{"formula": "C", "sg": "Fd3̄m, cubic", "case": "(001)-plane biaxial strain: -0.8%", "xc": "GW (G0W0 from PBE)", "calculated smallest direct gap [eV]": 7.333, "lab value": "unstrained C (diamond, Fd-3m): smallest direct gap 7.3 eV (Γ25'v to Γ15c)"}
{"formula": "scheelite-type BaMoO₄", "case": "P = 6 GPa", "xc": "HSE06@PBE", "calculated smallest direct gap [eV]": 5.871, "lab value": "BaMoO4 (I41/a): optical gap 4.43 eV (at an unstated temperature, by optical absorption, on a single crystal)"}